Calculated properties

## WMo7N8 (Pmm2), neutral Mo vacancy (site 5 of 5), 32-atom cell, from the pure elements
PBEsol results
defect formation energy: 0.2 eV

## BiSbSTe2, 2D form
PBE results
remark: doubtful
hole mass (harmonic mean over directions): 0.465 m_e

## MnCo6Pt (P4/mmm), Zn_Co center (next to 8 Co and 4 Mn), x_Zn = 4.17%
PW91 results
density of states within about 0.4 eV of the Fermi level: 1.438 states/eV per atom
spin polarisation near the Fermi level: -20.13 %
net spin moment of the cell: 42.79 μB
largest spin moment on one atom: 2.217 μB

## InAlNSb(11-20) surface (P3m1), 5.9 Å thick
MACE-MPA-0 (machine-learned potential) results
surface energy: 0.4 J/m2

## WMoGe2Si2 (C2/m)
PET-OMat-S (machine-learned potential) results
bulk modulus: 183 GPa

## TiWNi4(1 0 0) surface (C2/m), 3.9 Å thick
revPBE results
calculated band gap: 0.0 eV

## GeCrTe3, Al_Cr center in a sheet, sublattice concentration 1/6
PBEsol results
lattice constant a: 6.810 Å
height between the outermost atoms: 3.476 Å
mean distance from the doped site to its 6 nearest neighbours: 2.802 Å
change in area per atom: 0.334 %

## RbCd4As3(11-20) surface (R-3m), 4.5 Å thick
PBEsol results
ionization energy: 4.1 eV

## rosiaite-type CaSb2O6
HSE06 results
calculated smallest direct gap: 5.047 eV

## 4H-SnS2, 2D form, 2-layer stack
LDA results
calculated band gap: 1.3 eV
lab value: bulk SnS2 (4-layer polytype, P63mc): band gap 2.22 eV (optical absorption)

## Nb4Co4Sn3Pb (P-43m), neutral Va_Nb center (site 1 of 2), simulation box of 24 atoms
PBE+rVV10L results
net spin moment of the cell: 0.928 μB
largest spin moment on one atom: 0.246 μB

## Sr2ScVO6 (I4/m)
PBE results
lattice constant a: 5.587 Å
lattice constant c: 7.982 Å

## Li4ClF3 (Pm-3m)
PET-OMAD-S (machine-learned potential) results
volume: 11 Å³/atom

## Co4NiSi10 (C2/m), Ga_Si center (site 4 of 5), sublattice concentration 1/30
r²SCAN results
density of states within about 0.4 eV of the Fermi level: 0.281 states/eV per atom

## MgSiO3(1 0 0) surface (C2/m), 15.6 Å thick
PBE results
electron affinity: 3.4 eV

## WSiC2 (P3m1)
PBEsol results
density of states within about 0.4 eV of the Fermi level: 0.349 states/eV per atom